beta-AgAlO2, [001], [010] shear strain component = +2.4%; r²SCAN (remark: without LO-TO splitting); highest optical phonon frequency at Γ 873 cm⁻¹; vs lab value: unstrained AgAlO2 (3-layer polytype, R-3m): highest zone-centre phonon 711 cm⁻¹ (powder, Raman)
cubic BaSrFeTaO6 [F-43m, no. 216]; LAK (remark: not the ground state); magnetic moment 0.50 μB per atom
trigonal SnGe12Si3 [P3m1, no. 156]; HSE06; atomic volume 23.0 Å³/atom
trigonal In6P2As3Sb [P3m1, no. 156]; MS1; atomic volume 28.9 Å³/atom
hexagonal Ca2Zn2SiGe [P-6m2, no. 187]; r²SCAN; bulk elastic modulus 59 GPa
rhombohedral BaBi2S4 [R-3m, no. 166]; HSE12; calculated band gap E_g 1.92 eV
trigonal NaAlS2 [P-3m1, no. 164]; SCAN; calculated band gap E_g 3.23 eV
rhombohedral Hf2Nb5 [R-3m, no. 166]; SG4; atomic volume 18.5 Å³/atom
trigonal CsKBaMnBr6 [P3m1, no. 156]; MACE-MPA-0 (machine-learned potential); atomic volume 42.7 Å³/atom
rhombohedral TaNb2Au6 [R-3m, no. 166], at 8 GPa; r2SCAN+SOC; density of electronic states g(E) within roughly 0.2 eV on either side of the Fermi level 0.265 states/eV per atom
trigonal Pd2PtIn3 [P-3m1, no. 164]; HSE06; atomic volume 17.5 Å³/atom
trigonal Al4AsSb3 [P3m1, no. 156], uniaxially strained by +3% along [0001]; r²SCAN; calculated direct gap E_g,dir 0.656 eV
Ti3Pt4 [I4/mmm], on the lattice of Ti3Cu4; AM05; density of electronic states g(E) within roughly 0.2 eV on either side of the Fermi level 0.750 states/eV per atom
monoclinic CsTaOBr2Cl2 [C2, no. 5]; B3PW91 (remark: doubtful: it includes the strain energy of another functional's geometry); ΔE_mix vs. C2 CsTaOCl4 and C2 CsTaOBr4 -1.796 meV atom⁻¹
rhombohedral Cu2YBiO6 [R3, no. 146]; HSE06 (remark: doubtful); calculated direct gap E_g,dir 1.548 eV; maximum atom-resolved spin moment 0.900 μB
CaMg2NBi [P4/mmm]; PET-OMAD-S (machine-learned potential); atomic volume 18.9 Å³/atom
tetragonal LiYS2 [I41/amd, no. 141]; r²SCAN; a 5.427 Å; cell length c 11.14 Å; mass density 3.238 g/cc; mean distance to the closest neighbouring atom 2.714 Å
YScAs [P4/nmm]; PET-MAD-S 1.6 (machine-learned potential); atomic volume 22.4 Å³/atom
cubic CoGe2 [Fm-3m, no. 225]; PET-OMat-S (machine-learned potential); atomic volume 15.1 Å³/atom
orthorhombic Ru2IrAg [Pmmm, no. 47]; MACE-MPA-0 (machine-learned potential); E_form 0.37 eV atom⁻¹
Nb5Ga [P2/m], -0.75% uniaxial strain along [100]; r²SCAN; a 4.439 Å; lattice parameter b 3.452 Å; cell length c 7.187 Å; mass density 8.471 g/cc; mean distance to the closest neighbouring atom 2.798 Å; shortest Nb nearest-neighbour distance 2.784 Å
orthorhombic TiV2Si6 [C222, no. 21]; LDA (remark: doubtful: it includes the strain energy of another functional's geometry); E_form -0.62 eV atom⁻¹
VWIrPt [Pmmm]; PBEsol (remark: without LO-TO splitting); highest optical phonon frequency at Γ 242 cm⁻¹
monoclinic Y2NaAgS4 [Pm, no. 6]; TASK (remark: doubtful); electron effective mass m* 0.85 m₀